Calculated properties

Calculations on orthorhombic PbCuAsS3 (Pmn2_1, no. 31) with an optimally tuned hybrid (PBE-based, with a spin-orbit correction) yield an offset of the lowest direct gap above the band gap, calculated with the optimally tuned hybrid of 0.03 eV.
Calculations on triclinic Gd5Te7 (P-1, no. 2) with r²SCAN yield a shear modulus of 24 GPa and a Young's modulus of elasticity of 58 GPa.
With r²SCAN, we obtain for cubic LiSc3O4 (Pm-3m, no. 221) a B0 of 185 GPa.
Calculations on tetragonal Ti5VCo4 (P4/mmm, no. 123) with r²SCAN, for the best-conducting or the mean polarisation (remark: above a zero of ε1 at 1.02 eV that is too damped to count) yield a lowest plasmon energy (best-conducting or mean polarization) of 15.80 eV.
With r²SCAN+rVV10, we obtain for the (10-10) surface of NaCu2Te2 (P-3m1) a work function φ of 4.1 eV.
Calculations on triclinic Sn4TeS3 (P-1, no. 2) with r²SCAN+rVV10 yield a mean atomic volume of 27 A^3/atom.
With r²SCAN+rVV10, we obtain for B2 ZrZn a B0 of 118 GPa.
With HSE06, we obtain for orthorhombic ZnInON (Pca2_1, no. 29) a lattice thermal conductivity κa at 300 K (Boltzmann transport, HSE06 hybrid functional) of 27.04 W/m-K, a lattice thermal conductivity along the b axis at 300 K from the Boltzmann transport equation with HSE06 of 25.03 W/m-K, a lattice thermal cond. κ_latt ∥ c (T = 300 K, HSE06, Boltzmann eq.) of 29.89 W/m-K, a HSE06 BTE mean free path Λ50 at 50% thermal conductivity accumulation at 300 K of 181.7 nm, an average lattice thermal conductivity without isotope scattering at 300 K from the Boltzmann transport equation using HSE06 of 28.30 W/m-K and a fraction of the scattering of heat-carrying phonons arising from four-phonon (4ph) processes in an HSE06 Boltzmann transport calculation at 300 K of 6.6 %.
With r²SCAN, we obtain for tetragonal Ti4VN4 (I4/m, no. 87) an rms electron velocity at the Fermi level of 3.71 10⁵ m/s, an ωp,a of 3.51 eV, a ħω_p,b of 3.51 eV and an intraband plasma frequency for c-axis polarisation of 3.50 eV.
With r²SCAN+rVV10, we obtain for the (010) facet of monoclinic Rb2Sb3Te6 (C2/m, no. 12) (remark: perhaps lowered by a distortion) a surface energy γ of 0.2 J/m^2.
Calculations on the (501) facet of orthorhombic Cu2MgIn2S5 (C222_1, no. 20) with r²SCAN yield a surface energy γ of 0.6 J/m^2.
With HSE06+D3, we obtain for rhombohedral CdGaSbTe (R3m, no. 160) a formation energy per atom of -0.3 eV per atom.
Calculations on orthorhombic Sc4Se3S (Cmmm, no. 65) with r²SCAN yield a theoretical density of 4.72 g/cc, a decomposition energy ΔEd (compound minus competing phases) of 36 meV atom⁻¹, an atomization energy per atom of 5.22 eV per atom and a total DOS at the Fermi energy of 0.50 per eV per atom.
With r²SCAN, we obtain for orthorhombic La3Mg2Ga9 (Immm, no. 71) a theoretical density of 6.17 g/cc, a decomposition energy ΔEd (compound minus competing phases) of 32 meV atom⁻¹, an atomization energy per atom of 3.48 eV per atom and a total DOS at the Fermi energy of 0.30 per eV per atom.
With r²SCAN, we obtain for the (10-1) surface of CaC2-III (C2/m) a surface energy γ of 0.5 J/m^2.
Experiment gives AgAlS2 (I-42d) a density of 3.94 g/cm³ (chalcopyrite). Calculations on chalcopyrite AgAlS2 with r²SCAN+rVV10 yield a theoretical density of 3.94 g/cc, a decomposition energy ΔEd (compound minus competing phases) of -61 meV atom⁻¹ and an atomization energy per atom of 4.17 eV per atom.
When K2Ti6O13 (C2/m) is measured, the volume is 12.73 Å³/atom (diffraction). Calculations on jeppeite (K2Ti6O13) (C2/m) with r²SCAN yield a mean atomic volume of 13 A^3/atom.
With strained cells' levels (r²SCAN, without spin-orbit coupling), we obtain for stannite-type Cu2MgSnS4 an electron deformation potential of 4.3 eV.
With r²SCAN, we obtain for orthorhombic Ge3Te4 (Pnma, no. 62) a formation energy per atom of 0.0 eV per atom.
With r²SCAN, we obtain for the (211) facet of tetragonal Sc2Co (I4/mcm, no. 140) a surface energy γ of 1.1 J/m^2.
Calculations on langasite-type Ba3Ga3NbSi2O14 with DD-RSH-CAM with spin-orbit coupling yield a calculated band gap Eg of 7.1 eV.
Experiment gives ZnWO4 (P2/c) a thermal conductivity of 4.76 W/(m K) (along a, 300 K, steady-state longitudinal heat flow) and a thermal conductivity of 4.54 W/(m K) (along c, 300 K, steady-state longitudinal heat flow). With HSE06, we obtain for monoclinic ZnWO4 (P2/c, no. 13) a lattice thermal conductivity κa at 300 K (Boltzmann transport, HSE06 hybrid functional) of 3.55 W/m-K, a lattice thermal conductivity along the b axis at 300 K from the Boltzmann transport equation with HSE06 of 1.94 W/m-K, a lattice thermal cond. κ_latt ∥ c (T = 300 K, HSE06, Boltzmann eq.) of 5.44 W/m-K, a HSE06 BTE mean free path Λ50 at 50% thermal conductivity accumulation at 300 K of 8.1 nm, an average lattice thermal conductivity without isotope scattering at 300 K from the Boltzmann transport equation using HSE06 of 3.67 W/m-K and a fraction of the scattering of heat-carrying phonons arising from four-phonon (4ph) processes in an HSE06 Boltzmann transport calculation at 300 K of 11.3 %.
With r²SCAN, we obtain for tetragonal Ag2CuSbS4 (I-4, no. 82) a theoretical density of 4.90 g/cc, a decomposition energy ΔEd (compound minus competing phases) of 13 meV atom⁻¹ and an atomization energy per atom of 3.21 eV per atom.
With r²SCAN, we obtain for monoclinic Hf4N3 (C2/m, no. 12) an rms electron velocity at the Fermi level of 4.95 10⁵ m/s, an ωp,a of 3.44 eV, a ħω_p,b of 4.30 eV and an intraband plasma frequency for c-axis polarisation of 4.42 eV.